DFT results

| crystal | space group | case | theory | remark | result | experiment |
|---|---|---|---|---|---|---|
| NbTa$_{2}$CN$_{2}$ | Amm2 | - | DFT-PBEsol | - | density of states within about 0.4 eV of the Fermi level 0.249 states/eV per atom | - |
| AuAg$_{2}$As | Cmcm | - | DFT-PBE | - | density of states within about 0.4 eV of the Fermi level 0.133 states/eV per atom | - |
| Ag2Cu2NiPdSn2 | Pm | 1 + 1 superlattice | DFT-PBE | - | density of states within about 0.4 eV of the Fermi level 0.390 states/eV per atom | - |
| Hf$_{2}$CN | R$\bar{3}$m | - | SCAN | - | density of states within about 0.4 eV of the Fermi level 0.226 states/eV per atom | - |
| Al$_{2}$VTaSc$_{2}$As$_{2}$ | Pm | 2:2 superlattice | DFT-PBE | - | density of states within about 0.4 eV of the Fermi level 0.478 states/eV per atom | - |
| VW$_{2}$TiC$_{2}$ | Pm | - | DFT-PBEsol | - | density of states within about 0.4 eV of the Fermi level 0.440 states/eV per atom | - |
| CuLiSb | P6$_{3}$mc | - | PBE+D3(BJ) | - | density of states within about 0.4 eV of the Fermi level 0.346 states/eV per atom | - |
| FeB | Pnma | - | AM05 | - | density of states within about 0.4 eV of the Fermi level 0.797 states/eV per atom; spin polarisation near the Fermi level -65.47 %; largest spin moment on one atom 1.171 μB | ordered moment = 1.1 μB (for Fe, 4 K, magnetisation) |
| Bi$_{2}$SnInCu$_{2}$Pd$_{2}$ | P3m1 | 2:2 superlattice | DFT-PBEsol | - | density of states within about 0.4 eV of the Fermi level 0.381 states/eV per atom | - |
| Co$_{4}$Fe$_{2}$ZnAl | P4/mmm | 2:2 superlattice | DFT-PBEsol | - | density of states within about 0.4 eV of the Fermi level 0.681 states/eV per atom; spin polarisation near the Fermi level -23.30 %; largest spin moment on one atom 2.699 μB | - |
| Zr$_{2}$S$_{2}$SeTe | Cm | - | DFT (LDA) | - | density of states within about 0.4 eV of the Fermi level 0.224 states/eV per atom | - |
| FeCoNi | I4mm | - | DFT-r2SCAN | - | density of states within about 0.4 eV of the Fermi level 0.769 states/eV per atom; spin polarisation near the Fermi level -67.53 %; largest spin moment on one atom 2.825 μB | - |
| SnAgY | P6$_{3}$mc | - | revTPSS | - | density of states within about 0.4 eV of the Fermi level 0.211 states/eV per atom | - |
| Ge | - | - | LDA+SOC | - | density of states within about 0.4 eV of the Fermi level 0.047 states/eV per atom | - |
| RuMo$_{2}$TiN$_{2}$ | Imm2 | - | rev-vdW-DF2 | - | density of states within about 0.4 eV of the Fermi level 0.571 states/eV per atom | - |
| Ta3Sn | Pm-3n | - | DFT (LDA) | doubtful | density of states within about 0.4 eV of the Fermi level 0.919 states/eV per atom | - |